Simulation summary

When orthorhombic ZnSnP14 (space group No. 62) (-3% strain applied along the [010] axis) is calculated with DFT-r2SCAN (remark: doubtful), the energy relative to the unstrained cell is 11.56 meV/atom. We ran DFT-PBEsol on tetragonal Ga2Se2Te (space group No. 109) (+1% biaxial (100) strain at constant perpendicular cell length) and found that its hole mass (harmonic mean over directions) is 0.394 m_e, its energy relative to the unstrained cell is 0.704 meV/atom and its mean in-plane stress, positive in tension is 0.544 GPa. When Pt2NiSi (space group Fmmm) is calculated with DFT-PBEsol, the formation energy is -0.57 eV per atom. Measurements on unstrained Fe2CoGe (F-43m) find a saturation moment per atom of 1.25 μB (polycrystal, 5 K, SQUID magnetometry at 5 T). We ran WC on inverse Heusler Fe2CoGe (+2% biaxial (110) strain at constant perpendicular cell length) and found that its net magnetic moment is 1.28 μB per atom. When triclinic Sn3Ge3Cl16 (space group No. 1) (+4.5% strain applied along the [100] axis) is calculated with r2SCAN+rVV10, the mean electron effective mass is 1.33 electron masses. When rhombohedral Mg2RhAl3 (space group No. 166) (pressure: 15 GPa) is calculated with r2SCAN+SOC, the density of states within about 0.2 eV of the Fermi level is 0.280 states/eV per atom. When Y2Co2In (space group P4/mbm) is calculated with DFT-HSE06 (remark: doubtful: it includes the strain energy of another functional's geometry), the formation energy is -0.28 eV per atom. When HSbTe2 (space group C2/m) is calculated with r2SCAN+D3(BJ), the hole mass (harmonic mean over directions) is 0.516 m_e and the median energy of the optical transitions is 2.846 eV. We ran DFT-r2SCAN on monoclinic Ga2Al4P5As (space group No. 8) and found that its lattice constant a is 12.90 Å, its lattice constant b is 3.890 Å, its lattice constant c is 10.99 Å, its density is 3.176 g/cm³, its mean distance to the nearest neighbour is 2.371 Å and its β of the conventional cell is 115.2 °. We ran optPBE-vdW on triclinic C18H10F3NO6S4 (space group No. 2) (pressure: 2 GPa) and found that its mean electron effective mass is 6.21 electron masses. When orthorhombic NaAgO2 (space group No. 63) is calculated with TPSS, the hole mass (harmonic mean over directions) is 2.066 m_e. When rhombohedral Sb2AsTe (space group No. 166) is calculated with DFT-r2SCAN, the volume is 27.7 Å³ per atom. We ran DFT-r2SCAN on tetragonal Mn3AuN (space group No. 115) (+3% biaxial (110) strain at constant perpendicular cell length) and found that its reflectance at 589 nm is 48.13 %, its refractive index at 589 nm is 2.383, its extinction coefficient at 589 nm is 2.633, its refractive index at 193 nm is 1.594 and its extinction coefficient at 193 nm is 1.901. When rhombohedral LiSc2BiO6 (space group No. 146) ((0001) plane strained biaxially by -1.5%) is calculated with r2SCAN+rVV10+SOC, the volume is 11.6 Å³ per atom. We ran DFT-PBEsol on SrGa2As2 (space group P63/mmc) and found that its lowest optical phonon at the zone centre (negative if imaginary) is 42.83 cm⁻¹. When monoclinic In2GaAs3 (space group No. 12) (pressure: 1 GPa) is calculated with DFT-PBEsol, the lattice constant a is 5.644 Å, the lattice constant b is 5.518 Å, the lattice constant c is 16.52 Å, the density is 6.769 g/cm³, the mean distance to the nearest neighbour is 2.650 Å and the shortest distance from In to its first shell of neighbours is 2.748 Å.